Crystal  Symmetry  Functional  Enthalpy of formation [eV atom⁻¹]  expt.
double perovskite Ba2MgWO6  Fm-3m  r2SCAN0  -3.0  -
orthorhombic Mo2C  -  vdW-DF3-opt2  -0.2  formation enthalpy -52.3 kJ/mol (orthorhombic, 298 K)
Heusler Ni2TiGa  Fm-3m  r2SCANh  -0.6  formation enthalpy -170 kJ/mol, or -0.4405 eV/atom (298 K, direct reaction calorimetry)
half-Heusler MnPtSn  -  vdW-DF2  -0.3  -
Ba3ThSe7  Imm2  revTPSS  -1.8  -
La3CuO2S3  Pnma  MS2  -2.5  -
MgCu2-type CeAl2  -  r2SCAN0  -0.7  formation enthalpy -42 kcal/mol (298 K)
Yb2Ti2O7  Fd-3m  HSE  -3.3  -
La3Si2  P4/mbm  optB88-vdW  -0.6  -
Mn2O3  Pbca  SCAN  -2.1  formation enthalpy -961.5 kJ/mol (powder, 298.15 K, solid-state emf)
spinel Yb2CdS4  -  r2SCAN+D4  -1.7  -
BaSnS2  P21/c  LDA  -1.4  -
B27 FeB  -  PBE+D3  -0.4  formation enthalpy -71.1 kJ/mol (298 K)
CaC2  I4/mmm  r2SCAN0  -0.1  formation enthalpy -62.76 kJ/mol (298 K)
Eu2O2(SO4)  C2/c  optB86b-vdW  -2.5  -
β-K3AlF6  I4/m  optB88-vdW  -3.4  K3AlF6 (I41/a): formation enthalpy -3358.1 kJ/mol, or -3.4804 eV/atom